Lattice constant c, by material and method

CsBrF6 (R-3)
- calculated, PBEsol: 7.981 Å
- calculated, HSE06: 8.165 Å
- measured: 7.963 Å (diffraction)

In2Bi (P63/mmc)
- calculated, PBE: 6.754 Å
- calculated, PBEsol: 6.606 Å
- calculated, LDA: 6.377 Å
- measured: 6.579 Å (C7)
- measured: 6.533 Å (hexagonal, single crystal, 150 K, single-crystal X-ray diffraction)

δ′-Ti2N (I41/amd)
- calculated, PBEsol: 8.775 Å
- calculated, r²SCAN: 8.853 Å
- calculated, PBE: 8.873 Å
- measured: 8.805 Å (α, tetragonal)
- measured: 8.591 Å (delta', ThSi2 type, 298 K, composition about 38 at.% N)
- measured: 8.786 Å (δ)

Na5Co2S4Br (I4mm)
- calculated, PBEsol: 6.086 Å
- measured: 6.256 Å (single crystal, 293 K, single-crystal X-ray diffraction)

CsAu3S2 (P-3m1)
- calculated, PBEsol: 5.293 Å
- calculated, HSE06: 5.587 Å
- calculated, PBE: 5.608 Å
- measured: 5.08 Å (diffraction)

NiAs-type CoS (P63/mmc)
- calculated, PBEsol: 5.029 Å
- calculated, r²SCAN: 5.231 Å
- measured: 5.188 Å (B8)
- measured: 5.14 Å (β, NiAs type)
- measured: 5.18 Å (NiAs type, composition may deviate from nominal)

Pd4Se (P-421c)
- calculated, PBEsol: 5.639 Å
- calculated, r²SCAN: 5.696 Å
- measured: 5.646 Å
- measured: 5.647 Å (tetragonal)
- measured: 5.643 Å

NbSe2 (P-6m2)
- calculated, rVV10: 25.43 Å
- measured: 25.24 Å (4-layer polytype, refined powder X-ray diffraction)
- measured: 25.23 Å (4Ha, 293 K)
- measured: 25.45 Å (diffraction)